First-principles data

beta-molybdenum digermanide (I4/mmm) was studied in r2SCAN-L, where its density of states N(E) averaged over approximately E_F ± 0.4 eV equals 0.246 states/eV per atom.
IrPtSi2 (P21/c) (2 + 2 superlattice) was studied in MACE-MPA-0 (machine-learned potential), where its Voigt–Reuss–Hill shear modulus equals 85.29 GPa, its isotropic Young's modulus in the Voigt–Reuss–Hill (VRH) scheme equals 224.9 GPa, its Hill-averaged Poisson ratio equals 0.319, its polycrystalline longitudinal sound velocity equals 5.088 km/s, its S-wave velocity of the polycrystalline material equals 2.626 km/s and its elastic Debye temperature θ_D equals 355.8 K.
monoclinic ordered Sc0.25Ga0.25In0.25Al0.25N (Pm) ((1,1) superlattice) was studied in HSE06 hybrid DFT, where its median energy of optical transitions equals 7.617 eV.
Within HSEsol, trigonal CrMoP2 (P-3m1) ((1,1) superlattice) is found to have an average volume per atom of 12.7 Å³/atom.
Within GGA-PBEsol, hexagonal Cu3Sn (P6_3/mmc) is found to have a density of states N(E) averaged over approximately E_F ± 0.4 eV of 0.263 states/eV per atom.
Within r2SCAN meta-GGA, tetragonal NiZn3 (I4/mmm) is found to have an optical reflectance for 589 nm light of 53.99 %, a refractive index n (λ = 589 nm) of 3.367, a k at 589 nm of 3.194, a refractive index n (λ = 193 nm) of 0.714 and a k at 193 nm of 2.063.
Within GGA-PBEsol, tetragonal ordered Ba0.5Sr0.5Se2Te (P-4) ((1,1) superlattice) is found to have a harmonic mean of the directional hole effective masses of 0.308 m0.
rhombohedral W4Cr (R-3m) was studied in OFR2, where its density of states N(E) averaged over approximately E_F ± 0.4 eV equals 0.574 states/eV per atom.
Within MS2, Ag2SnAsP (P2/m) (1 + 1 superlattice) (remark: doubtful: the k-mesh, or the interpolation on it, may be too coarse) is found to have a density of states N(E) averaged over approximately E_F ± 0.4 eV of 0.379 states/eV per atom.
tetragonal SrCuAlN (P4/nmm) was studied in HSE06 hybrid DFT, where its calculated band gap E_g equals 0.00 eV.
Within EAM (force field), orthorhombic Ta2CoAgCu4 (Pmm2) ((1,1) superlattice) (remark: doubtful: it relaxed to a cell whose proportions differ from the given one's by over 8%) is found to have an elastic Debye temperature θ_D of 280.8 K.
Within PBEsol+DMFT, La2Rh4Si4ON (P4/nmm) (2 + 2 superlattice) is found to have a largest local d moment surviving at long times in the paramagnet of 0.060 Bohr magnetons, a largest instantaneous d-shell moment m_inst of 1.164 Bohr magnetons and a quasiparticle mass enhancement of 1.028.
Within GGA-PBEsol, orthorhombic MnFe2 (Fmmm) is found to have an a-axis length of 2.760 Å, a b-axis length of 3.914 Å, a c-axis lattice parameter of 11.90 Å, a volumetric mass density of 8.610 g/cm³, a mean NN distance of 2.394 Å and an average distance d_avg from Fe to the 8 nearest atoms of 2.407 Å.
monoclinic ordered Mo0.5W0.5Fe3 (C2/m) ((2,2) superlattice) was studied in r2SCAN meta-GGA (remark: doubtful), where its formation enthalpy equals 0.15 eV per atom.
trigonal PdTeSe (P3m1) ((1,1) superlattice) was studied in mBEEF, where its density of states N(E) averaged over approximately E_F ± 0.4 eV equals 0.412 states/eV per atom.
Within GGA-PBEsol, tetragonal RbCuC2 (P4_2/mmc) is found to have a m_e* of 0.42 m0.
A free-standing 2D crystal of NbS2H (parallel-stacked bilayer, S on top of H) was studied in r2SCAN+D3(BJ), where its E_vac − E_VBM equals 6.48 eV.
Ag2AlGaS4 (I-4) (1 + 1 superlattice) was studied in r2SCAN meta-GGA, where its m_e* equals 0.22 m0.
hexagonal NbIr3 (P6_3/mmc) was studied in r2SCAN meta-GGA, where its average volume per atom equals 14.9 Å³/atom. Experiment gives NbIr3 (Pm-3m) a volume of 14.75 Å³/atom (diffraction).
trigonal ordered Cd0.5Hg0.5Se0.5S0.5 (P3m1) ((3,3) superlattice) was studied in PET-OMAD-S (machine-learned potential), where its average volume per atom equals 21.3 Å³/atom.
Within r2SCAN meta-GGA, trigonal NaCuMnTeSe (P3m1) ((2,2) superlattice) is found to have an average volume per atom of 23.2 Å³/atom.
monoclinic SrMgNiPdSi2 (P2/m) ((1,1) superlattice) was studied in GGA-PBEsol, where its formation enthalpy equals -0.61 eV per atom.
Within PET-OMat-S (machine-learned potential), tetragonal MnNi4Cu3 (P4/mmm) is found to have a formation enthalpy of -0.02 eV per atom.
Within CAM-B3LYP, trigonal ordered Cs0.5Rb0.5ZnP (P-3m1) is found to have a calculated band gap E_g of 3.85 eV.